SG4 predicts that La9Fe2Sn3 (space group No. 164) has a volume of 28.5 Å³ per atom.
DFT-PBEsol gives Zr4Se3S (space group No. 5) a volume of 18.9 Å³ per atom.
DFT-r2SCAN gives AgSn2InTe4 (space group No. 10) a volume of 29.5 Å³ per atom.
PET-OMat-S+D3(BJ) (machine-learned potential) gives C18H16Cl2N4Pd (space group No. 2) (P = 0.5 GPa) a volume of 10.1 Å³ per atom. In experiments on C18H16Cl2N4Pd (P-1) at ambient pressure, the volume is 10.46 Å³/atom (100 K, diffraction).
DFT-r2SCAN predicts that AgZn5 (space group No. 65) (biaxially strained by -2.4% in the (001) plane) has a volume of 14.4 Å³ per atom.
DFT-PBEsol predicts that Hg5Al2 (space group I4/mmm) (at 2.5 GPa) has a volume of 20.3 Å³ per atom.
HSE12 predicts that VCr7 (space group No. 123) has a volume of 11.2 Å³ per atom.
DFT-r2SCAN predicts that K2Sb2SSe3 (space group No. 1) (P = 6 GPa) has a volume of 25.1 Å³ per atom.
PET-OMat-S (machine-learned potential) gives Nb2MoAl12 (space group No. 8) (uniaxial [010] strain of -0.5%) a volume of 16.7 Å³ per atom.
DFT-PBEsol gives RbBiCl6 (space group R-3m) a volume of 33.3 Å³ per atom.
rev-vdW-DF2 predicts that WTiSSe2Te (space group No. 156) has a volume of 21.6 Å³ per atom.
r²SCAN+rVV10 predicts that Ti2CoPd2Si4 (space group No. 164) has a volume of 15.3 Å³ per atom.
optB88-vdW predicts that SnTa2Te5Se (space group No. 8) has a volume of 30.1 Å³ per atom.
rSCAN gives MgPd3Cu2 (space group P-3m1) (+3% biaxial strain in the (10-10) plane) a volume of 14.4 Å³ per atom.
DFT-PBEsol gives tetragonal SrSnO3 (space group I4/mcm) (+1.5% biaxial strain in the (001) plane) a volume of 13.5 Å³ per atom. In the lab, unstrained SrSnO3 (Pnma) shows a volume of 13.07 Å³/atom (diffraction).
DFT-r2SCAN predicts that HfTaZr2Ge2 (space group No. 99) has a volume of 18.9 Å³ per atom.
BEEF-vdW predicts that WN2 (space group No. 166) has a volume of 10.0 Å³ per atom.
r²SCAN+rVV10 gives Sc2Te (space group No. 164) a volume of 26.1 Å³ per atom.
DFT-PBEsol predicts that Pt3Cu4 (space group No. 160) (P = 3 GPa) has a volume of 13.0 Å³ per atom.
DFT-HSE06 predicts that β-MnO2 (space group No. 136) (biaxially strained by +0.75% in the (001) plane) has a volume of 9.2 Å³ per atom. Measurements on unstrained MnO2 (P42/mnm) find a volume of 9.21 Å³/atom (diffraction).
DFT-r2SCAN gives HfZrMoO6 (space group No. 8) a volume of 11.2 Å³ per atom.
DFT-PBEsol gives Li2MgCdBi2 (space group P-4m2) a volume of 25.9 Å³ per atom.
vdW-DF2 gives Tl2NbO3F (space group No. 107) a volume of 18.4 Å³ per atom.
DFT-HSE06 gives Zn3SeTe2 (space group No. 21) (biaxially strained by -0.75% in the (001) plane) a volume of 24.1 Å³ per atom.
DFT-r2SCAN predicts that CaYCo (space group No. 63) (antiferromagnetic order between adjacent (100) planes) has a volume of 28.3 Å³ per atom.
DFT-r2SCAN gives In2Al5P3Sb4 (space group No. 160) a volume of 27.0 Å³ per atom.
DFT-PBEsol predicts that HfSiC2 (space group R3m) has a volume of 12.9 Å³ per atom.
DFT (LDA) gives Ba2IrAu (space group R3m) (+1.2% biaxial strain in the (0001) plane) a volume of 34.9 Å³ per atom.
HSE06+D3 gives In6TeSe2S3 (space group No. 156) (uniaxial [11-20] strain of -2%) a volume of 29.2 Å³ per atom.
r²SCAN+rVV10 gives Si2Te (space group No. 63) a volume of 25.9 Å³ per atom.
DFT-PBEsol predicts that perovskite RbCaH3 has a volume of 17.9 Å³ per atom. As measured, it has a volume of 18.80 Å³/atom (diffraction).
DFT-r2SCAN predicts that AgAlPbSe4 (space group No. 82) has a volume of 28.3 Å³ per atom.